GGA-PBE predicts that spinel MnCr2S4 (Fd-3m) (remark: not the ground state) has a volume of 19 Å³ per atom. Experimentally, it has a volume of 18.45 Å³/atom (diffraction).